Computed values

vdW-DF-C09 predicts that InScAsI (space group P-6m2) has an average volume per atom of 30.9 Å3/atom.

AM05 gives tetragonal Fe₃Mn (space group P4/mmm, #123) a calculated band gap Eg of 0.00 eV.

PET-OMat-S (machine-learned potential) gives WIrO6 (space group P4/mmm) (+1.2% uniaxial strain along [001]) an energy relative to the unstrained structure of 3.125 meV/atom and a stress along the uniaxial loading direction (positive for tension) of 5.878 GPa.

DFT-PBE gives tetragonal SnCdCu₂O₄ (space group P4mm, #99) a DOS within ~0.2 eV of EF of 0.313 states/eV per atom and a spin polarization near the Fermi level of -7.01 %.

SevenNet-0 (machine-learned potential) gives pyrite-type cobalt ditelluride an average volume per atom of 21.1 Å3/atom. Measurements on CoTe2 (Pnnm) find a volume of 21.60 Å³/atom (diffraction).

PET-OMat-S (machine-learned potential) gives tetragonal MoNb₂O₆ (space group P4₂/mnm, #136) ([001] axis strained uniaxially by -1.5%) (remark: doubtful: it relaxed to a cell whose proportions differ from the given one's by over 8%) an energy relative to the unstrained structure of 1.105 meV/atom and a stress along the uniaxial loading direction (positive for tension) of -2.022 GPa.

TASK gives hexagonal WSeTe (space group P6₃mc, #186) a calculated lowest direct bandgap of 1.586 eV.

optB88-vdW predicts that monoclinic WPtSe₄ (space group P2/m, #10) (at 2 GPa) has an average volume per atom of 21.7 Å3/atom.

DFT-PBEsol predicts that trigonal ZnMgAsI (space group P3m1, #156) has a C13 of 10.97 GPa, a C33 of 38.53 GPa, a C44 of 5.58 GPa, a Poisson's ratio (Voigt–Reuss–Hill average) of 0.358, a polycrystalline longitudinal elastic wave velocity vl of 3.120 km s⁻¹ and a transverse elastic wave velocity in the polycrystal of 1.466 km s⁻¹.

PW91 gives Li2Ag (space group R3m) an average volume per atom of 17.6 Å3/atom.

DFT-PBE gives Pb2CaMoO6 (space group Fm-3m) (remark: doubtful) a hole conductivity effective mass (directional harmonic mean) of 2.011 m_e.

rSCAN predicts that orthorhombic Sr₃SO₆ (space group Cmcm, #63) (at 2 GPa) has an average electron effective mass of 0.55 m_e.

MS2 predicts that hcp tantalum metal has a DOS within ~0.2 eV of EF of 1.277 states/eV per atom.

PET-OMat-S (machine-learned potential) predicts that monoclinic ordered Sn₀.₁Si₀.₄Ge₀.₅ (space group Cm, #8) has a ΔHf of 0.05 eV atom⁻¹.

SCAN predicts that rhombohedral PbSiSb₂ (space group R3m, #160) has an average volume per atom of 33.0 Å3/atom.

DFT-PBE gives natrite (soda ash) ((010) plane strained biaxially by +3%) (remark: without LO-TO splitting) a highest Γ-point phonon frequency of 1400 cm-1. When Na2CO3 (C2/m) is measured, the highest zone-centre phonon is 1425 cm⁻¹ (film, 80 K, infrared absorption).

DFT-PBEsol predicts that rhombohedral Ga₃Sc₃YN₇ (space group R3m, #160) has a hole conductivity effective mass (directional harmonic mean) of 0.570 m_e.

DFT-PBEsol predicts that rhombohedral WVZrC₂ (space group R3m, #160) has an a of 3.092 Å, a c-axis length of 21.73 Å, a density of 9.690 g/cc, an average nearest-neighbour interatomic distance of 2.124 Å, a minimum first-shell distance around Zr of 2.224 Å and a longest Zr–neighbour distance in the first coordination sphere of 2.224 Å.

DFT-PBE gives monoclinic Al₄NPAs₂ (space group Cm, #8) a ΔHf of -0.55 eV atom⁻¹.

LDA (VWN) predicts that orthorhombic Ni₂Fe₃ (space group Fmmm, #69) has a magnetic moment per atom of 1.57 Bohr magnetons per atom. Experimentally, Fe0.6Ni0.4 (alloy, Fm-3m) has a saturation moment per atom of 1.78 μB (magnetisation).

PET-OMAD-S+D3(BJ) (machine-learned potential) gives In3GaSe3S (space group P3m1) a lowest optical-branch frequency at the BZ center (negative for an imaginary mode) of 20.75 cm-1.

DFT-PBEsol predicts that rhombohedral Co₃IrSi₈ (space group R3̄m, #166) (at 4 GPa) has a DOS within ~0.4 eV of EF of 0.331 states/eV per atom.

SevenNet-0 (machine-learned potential) predicts that cubic ZnNi₄Zr (space group F4̄3m, #216) ([001] axis strained uniaxially by -0.8%) has an energy relative to the unstrained structure of 0.284 meV/atom and a stress along the uniaxial loading direction (positive for tension) of -0.868 GPa.

DFT-PBEsol gives Ge2Sn3Si3 (space group R3m) (at 2 GPa) an electronic density of states at the Fermi level N(EF) of 0.039 states/eV per atom.